With PBEsol, we obtain for orthorhombic Ra3AsI3 (space group Pmmm, no. 47) (compare: mixture) a volume in PBEsol of 48.60 Å³ per atom and a formation energy in PBEsol of -1.480 eV per atom.
With PBEsol, we obtain for triclinic TaSCl3 (space group P-1, no. 2) (compare: mixture) a volume in PBEsol of 27.55 Å³ per atom and a formation energy in PBEsol of -1.264 eV per atom.
Calculations on Ba2(BO3)(NO3) (space group Pmmn) (compare: mixture) with PBEsol yield a volume in PBEsol of 13.14 Å³ per atom and a formation energy in PBEsol of -2.077 eV per atom.
With PBEsol, we obtain for HfNiGe (space group Pnma) (compare: structure) a volume in PBEsol of 14.90 Å³ per atom and a formation energy in PBEsol of -0.805 eV per atom.
With PBEsol, we obtain for NaLi(N3)2 (space group C2/m) (compare: mixture) a volume in PBEsol of 12.35 Å³ per atom and a formation energy in PBEsol of -0.164 eV per atom.
With PBEsol, we obtain for LiTlO2 (space group I41/amd) (compare: structure) a volume in PBEsol of 11.93 Å³ per atom and a formation energy in PBEsol of -1.164 eV per atom.
Calculations on trigonal scandium niobium carbide Sc2NbC2 (space group P-3m1, no. 164) (compare: elements) with PBEsol yield a volume in PBEsol of 14.18 Å³ per atom and a formation energy in PBEsol of -0.669 eV per atom.
Experimentally, NiAl (Pm-3m) has a volume of 11.96 Å³/atom (diffraction). Experimentally, NiAl (Pm-3m) has a formation enthalpy of -0.629 eV/atom. Calculations on cubic intermetallic NiAl (space group P2_13, no. 198) (compare: structure) with PBEsol yield a volume in PBEsol of 11.98 Å³ per atom and a formation energy in PBEsol of -0.642 eV per atom.
As measured, Al5C3N (P63mc) has a volume of 11.22 Å³/atom (diffraction). With PBEsol, we obtain for Al5C3N (space group P63mc) (compare: mixture) a volume in PBEsol of 11.32 Å³ per atom and a formation energy in PBEsol of -0.350 eV per atom.
In experiments on Cs2PdI2Br4 (I4/mmm), the volume is 36.38 Å³/atom (diffraction). With PBEsol, we obtain for Cs2PdI2Br4 (space group I4/mmm) (compare: structure) a volume in PBEsol of 34.46 Å³ per atom and a formation energy in PBEsol of -0.956 eV per atom.
With PBEsol, we obtain for rhombohedral CrK4Se2Cl3 (space group R-3m, no. 166) (compare: mixture) a volume in PBEsol of 26.20 Å³ per atom, a formation energy in PBEsol of -1.470 eV per atom and a largest moment on an atom in PBEsol of 2.98 μB.
With PBEsol, we obtain for triclinic Cd(OH)Cl·4H2O (space group P1, no. 1) (compare: mixture) a volume in PBEsol of 9.72 Å³ per atom and a formation energy in PBEsol of -1.094 eV per atom.